DFT results

Compound  Space group  System  measured  Functional  Remark  Calculated Eg [eV]
zirconium monotelluride  P6₃mc  -  -  HSE  doubtful: the gap is so narrow that the bands may be crossed or inverted  0.12
C₅H₄Br₂OS₂  C2/c  -  -  HSE06+D3(BJ)  -  3.67
CsNa2TaSe4  I-42m  -  -  DD-PBE0  -  3.47
PbSn2Zn2Te5  I4mm  -  -  HSE  -  0.00
WGeO₄  Pnna  +1% biaxial strain in the (001) plane  -  TPSS  -  1.31
PuTl₃  Pm3̄m  -  -  HSE  -  0.00
GaAl₃BP₅  R3m  +1% biaxial strain in the (10-10) plane  -  GGA-PBEsol  -  0.90
cubic lead hafnium oxide  Pm3̄m  -  PbHfO3 (perovskite, Pbam): band gap 3.4 eV (optical measurement)  GW (G0W0@r2SCAN)  -  3.01
Sr₆Ca₆SnSi₅  P6̄  -0.75% biaxial strain in the (0001) plane  -  HSE  -  0.40
LiNbO3-type zinc tin trioxide  R3c  +3.6% uniaxial strain along [1-100]  unstrained ZnSnO3 (R3c): band gap 3.4 eV  HSE  -  2.98
Rb₂TiWN₄  I4̄  +2% biaxial strain in the (001) plane  -  HISS+SOC  -  3.16
NbRh6Ga  P4/mmm  -  -  GGA-PBEsol  -  0.00
Pt₇Cu  Fm3̄m  +1% biaxial strain in the (001) plane  -  optB88-vdW  -  0.00
C₁₆H₁₁BrO  P2₁/c  at 2 GPa  -  HSE06+D3  -  2.56
Ir₃Fe₃Cu₂  Cmmm  -3.6% biaxial strain in the (001) plane  -  HSE  -  0.00
Al₄NP₂As  P3m1  -  -  SG4  -  0.00